Computed values

At the MACE-MPA-0+D3(BJ) (machine-learned potential) level, orthorhombic CuY₂NaS₄ (Cmcm) shows an atomic volume of 21 Å³ per atom.

According to PBE, TiWAl (Fmm2) has an atomic volume of 16 Å³ per atom.

According to PET-MAD-S 1.6 (machine-learned potential), trigonal In₂PAs (P3m1) has an atomic volume of 27 Å³ per atom.

According to PBE, KLaHf2O6 (Pmm2) has an atomic volume of 14 Å³ per atom.

According to LDA, monoclinic TiZrGeSi₃ (C2) (under biaxial strain of +2% in the (001) plane) has an atomic volume of 16 Å³ per atom.

According to r2SCAN, orthorhombic NbTaZr₂N₄ (Pmm2) has an atomic volume of 11 Å³ per atom.

According to CHGNet 0.3.0 (machine-learned potential), trigonal YAlO₃ (P3m1) (4.5 GPa) has an atomic volume of 12 Å³ per atom. Experiment gives YAlO3 (P63/mmc) at ambient pressure a volume of 12.34 Å³/atom (diffraction).

At the Tersoff (force field) level, trigonal SiGe (P3m1) (under biaxial strain of +3.6% in the (0001) plane) shows an atomic volume of 22 Å³ per atom.

At the PBE level, hexagonal AlCrTaC (P6₃mc) shows an atomic volume of 13 Å³ per atom.

According to LDA, tetragonal SrLi₂GeS₄ (I4̄2m) (under biaxial strain of +0.8% in the (001) plane) has an atomic volume of 20 Å³ per atom. In experiments on unstrained SrLi2GeS4 (I-42m), the volume is 20.73 Å³/atom (293 K, diffraction).

According to PBEsol, monoclinic VZr₅N₆ (C2/m) has an atomic volume of 11 Å³ per atom.

According to MACE-MPA-0 (machine-learned potential), Sn3Si2Ge5 (R3m) (+1.6% uniaxial strain along [0001]) has an atomic volume of 26 Å³ per atom.

At the PBE level, In3AlO6 (R3) shows an atomic volume of 12 Å³ per atom.

According to PET-OMat-S (machine-learned potential), rhombohedral Ir₃La (R3̄m) has an atomic volume of 19 Å³ per atom.

At the MACE-MPA-0+D3(BJ) (machine-learned potential) level, hexagonal GaInTe₂ (P6̄m2) shows an atomic volume of 32 Å³ per atom.

At the PBE level, In5Al3N8 (P3m1) (+0.8% biaxial strain in the (0001) plane) shows an atomic volume of 14 Å³ per atom.

At the PBE level, monoclinic VWO₄ (P2₁/c) (under biaxial strain of -0.8% in the (010) plane) shows an atomic volume of 11 Å³ per atom.

At the PBE level, γ-TiH (P4₂/mmc) (under biaxial strain of -1.5% in the (001) plane) shows an atomic volume of 10 Å³ per atom.

According to PET-MAD-S 1.6 (machine-learned potential), rhombohedral Be₃Cd₄SeTe₆ (R3m) has an atomic volume of 29 Å³ per atom.

At the PBEsol level, orthorhombic VScSiGe (Pmc2₁) shows an atomic volume of 16 Å³ per atom.

At the SevenNet-0 (machine-learned potential) level, cubic PbO (Fm3̄m) shows an atomic volume of 18 Å³ per atom. Experimentally, PbO (P4/nmm) has a volume of 19.63 Å³/atom (78 K, diffraction).

According to PBE, tetragonal Ni₃PtFe₄ (P4/mmm) has an atomic volume of 12 Å³ per atom.

At the PBE+U level, orthorhombic Co₅MgF₁₂ (Cmmm) shows an atomic volume of 12 Å³ per atom.

At the GFN1-xTB (tight binding) level, trigonal GaIn₅N₆ (P3m1) (under biaxial strain of +1.5% in the (0001) plane) shows an atomic volume of 17 Å³ per atom.